Co<sub>2</sub>PtNi (Pmmm) by EAM (force field) → isotropic shear modulus μ (Hill approximation) 57.42 GPa, VRH Young's modulus 156.6 GPa, Poisson's ratio from the Hill-averaged bulk and shear moduli 0.363, longitudinal acoustic velocity (polycrystalline average) 4.517 km s⁻¹, isotropic aggregate V<sub>S</sub> 2.093 km s⁻¹, Debye characteristic temperature from elastic data 308.6 K
HfCrGa4 (Pmmm) by PET-OMat-S (machine-learned potential) → isotropic shear modulus μ (Hill approximation) 31.03 GPa, VRH Young's modulus 82.34 GPa, Poisson's ratio from the Hill-averaged bulk and shear moduli 0.327, longitudinal acoustic velocity (polycrystalline average) 3.775 km s⁻¹, isotropic aggregate V<sub>S</sub> 1.915 km s⁻¹, Debye characteristic temperature from elastic data 250.2 K
MgCdZn2O4 (R3m) by SevenNet-0 (machine-learned potential) → isotropic shear modulus μ (Hill approximation) 30.89 GPa, VRH Young's modulus 84.95 GPa, C11 164.2 GPa, C12 84.97 GPa, C13 80.15 GPa, C33 202.9 GPa
ordered W<sub>0.5</sub>Mo<sub>0.5</sub>Al<sub>5</sub> (P312) by PET-OMat-S (machine-learned potential) → isotropic shear modulus μ (Hill approximation) 100.8 GPa, VRH Young's modulus 244.7 GPa, C11 258.4 GPa, C12 73.97 GPa, C13 81.64 GPa, C33 296.5 GPa
ScInN2 (P3m1) by PET-OMat-S+D3(BJ) (machine-learned potential) → isotropic shear modulus μ (Hill approximation) 112.3 GPa, VRH Young's modulus 280.2 GPa, highest zone-center phonon frequency of the computed cell 627.4 cm-1, total-energy difference E − E(ordered P-3m1) 9.453 meV per atom, Poisson's ratio from the Hill-averaged bulk and shear moduli 0.247, longitudinal acoustic velocity (polycrystalline average) 7.166 km s⁻¹
rock-salt stannous sulfide by PBE → isotropic shear modulus μ (Hill approximation) 32.19 GPa, VRH Young's modulus 80.50 GPa, C11 130.8 GPa, C12 15.30 GPa, C44 21.30 GPa, Poisson's ratio from the Hill-averaged bulk and shear moduli 0.251; vs measured: SnS (Pnma): shear modulus = 23.11 GPa (polycrystal, 97% dense, ultrasonic speeds), Young's modulus = 39.6 GPa (ultrasonic pulse echo), Poisson's ratio = 0.251 (polycrystal, 97% dense, ultrasonic longitudinal and transverse speeds)
TaRu<sub>2</sub>Ag (Fm-3m) by MACE-MPA-0 (machine-learned potential) → isotropic shear modulus μ (Hill approximation) 64.19 GPa, VRH Young's modulus 175.5 GPa, C11 277.8 GPa, C12 192.2 GPa, C44 84.21 GPa, Poisson's ratio from the Hill-averaged bulk and shear moduli 0.367
Fe<sub>3</sub>Co<sub>2</sub>Pt (P-3m1) by EAM (force field) → isotropic shear modulus μ (Hill approximation) 80.36 GPa, VRH Young's modulus 215.8 GPa, C11 376.8 GPa, C12 170.6 GPa, C13 139.4 GPa, C33 404.7 GPa
ordered SnSe<sub>0.25</sub>Te<sub>0.75</sub> (P4/mmm), on the lattice of Pb4SeTe3 by PBEsol → isotropic shear modulus μ (Hill approximation) 24.90 GPa, VRH Young's modulus 60.21 GPa, C11 66.64 GPa, C12 35.37 GPa, C13 2.77 GPa, C33 95.41 GPa
InAl<sub>2</sub>NP<sub>2</sub> (P3m1) by PET-MAD-S 1.6+D3(BJ) (machine-learned potential) → isotropic shear modulus μ (Hill approximation) 39.04 GPa, VRH Young's modulus 102.9 GPa, C11 130.9 GPa, C12 68.17 GPa, C13 62.56 GPa, C33 219.2 GPa
ordered Al<sub>0.5</sub>Ga<sub>0.5</sub>N (P3m1) by PBE → isotropic shear modulus μ (Hill approximation) 112.1 GPa, VRH Young's modulus 279.4 GPa, C11 348.9 GPa, C12 119.7 GPa, C13 86.25 GPa
ordered Ga<sub>0.5</sub>Al<sub>0.5</sub>As (P3m1), on the lattice of GaAlP2 by PBEsol → isotropic shear modulus μ (Hill approximation) 38.24 GPa, VRH Young's modulus 103.3 GPa, C11 171.1 GPa, C12 95.06 GPa, C13 74.15 GPa
rock-salt ZnTe (Fm-3m) by PET-OMat-S (machine-learned potential) → isotropic shear modulus μ (Hill approximation) 27.15 GPa, VRH Young's modulus 70.17 GPa, C11 103.5 GPa, C12 32.73 GPa, C44 22.70 GPa, Poisson's ratio from the Hill-averaged bulk and shear moduli 0.292; vs measured: ZnTe (F-43m): shear modulus = 23.5 GPa, Poisson's ratio = 0.31; ZnTe (zincblende, F-43m): Young's modulus = 64 GPa (isotropic polycrystal average)
Mg<sub>2</sub>Cd<sub>4</sub>S<sub>3</sub>Se<sub>3</sub> (P3m1) by PET-MAD-S 1.6 (machine-learned potential) → isotropic shear modulus μ (Hill approximation) 16.48 GPa, VRH Young's modulus 44.87 GPa, C11 77.31 GPa, C12 45.91 GPa, C13 38.35 GPa, C33 85.84 GPa
ordered Ga<sub>0.875</sub>Al<sub>0.125</sub>Bi (P-4m2) by PET-OMat-S (machine-learned potential) → isotropic shear modulus μ (Hill approximation) 18.84 GPa, VRH Young's modulus 48.10 GPa, C11 65.32 GPa, C12 15.33 GPa, C13 27.26 GPa, C33 52.52 GPa
TaW<sub>2</sub>N<sub>3</sub> (Amm2) by MACE-MPA-0 (machine-learned potential) → isotropic shear modulus μ (Hill approximation) 167.5 GPa, VRH Young's modulus 448.5 GPa
Co<sub>3</sub>PdSi<sub>8</sub> (C2/m) by PET-OMat-S (machine-learned potential) → isotropic shear modulus μ (Hill approximation) 43.24 GPa, VRH Young's modulus 117.9 GPa
MgZn<sub>5</sub>O<sub>6</sub> (Cm) by MACE-MPA-0+D3(BJ) (machine-learned potential) → isotropic shear modulus μ (Hill approximation) 39.86 GPa, VRH Young's modulus 109.1 GPa
cinnabar mercury(II) telluride by revPBE → isotropic shear modulus μ (Hill approximation) 9.29 GPa, VRH Young's modulus 24.59 GPa, C11 35.32 GPa, C12 16.13 GPa, C13 16.18 GPa; vs measured: HgTe (F-43m): shear modulus = 14.7 GPa, Young's modulus = 39.4 GPa (290 K, Hill average from single-crystal stiffnesses)
AlCl3 (No. 167) by LDA → isotropic shear modulus μ (Hill approximation) 39.46 GPa, VRH Young's modulus 95.10 GPa, C11 95.21 GPa, C12 19.48 GPa, C13 35.12 GPa
B2 ruthenium monosilicide by PET-OMAD-S (machine-learned potential) → isotropic shear modulus μ (Hill approximation) 113.6 GPa, VRH Young's modulus 295.8 GPa, total-energy difference E − E_P213 -13.34 meV per atom
ordered CaCl<sub>0.4</sub>Br<sub>1.6</sub> (P4/n), on the lattice of Sr5Cl2Br8 by PET-OMAD-S (machine-learned potential) → isotropic shear modulus μ (Hill approximation) 8.73 GPa, VRH Young's modulus 22.28 GPa, C11 34.16 GPa, C12 8.35 GPa, C13 7.12 GPa, C33 35.80 GPa
S (elemental sulfur) (P3<sub>2</sub>21) by PET-OMat-S (machine-learned potential) (remark: doubtful: the cell is unstable against strain in DFT) → isotropic shear modulus μ (Hill approximation) 3.56 GPa, VRH Young's modulus 8.82 GPa, C11 2.75 GPa, C12 0.06 GPa, C13 0.19 GPa, C33 82.91 GPa; vs measured: S (Fddd): Young's modulus = 19.5 GPa; S (orthorhombic, Fddd): shear modulus = 5.3 GPa (single crystal, 298 K, isotropic average)
TlScS<sub>2</sub> (P6<sub>3</sub>/mmc) by SevenNet-0 (machine-learned potential) → isotropic shear modulus μ (Hill approximation) 17.21 GPa, VRH Young's modulus 45.44 GPa, C11 66.30 GPa, C12 25.23 GPa, C13 27.75 GPa, C33 89.40 GPa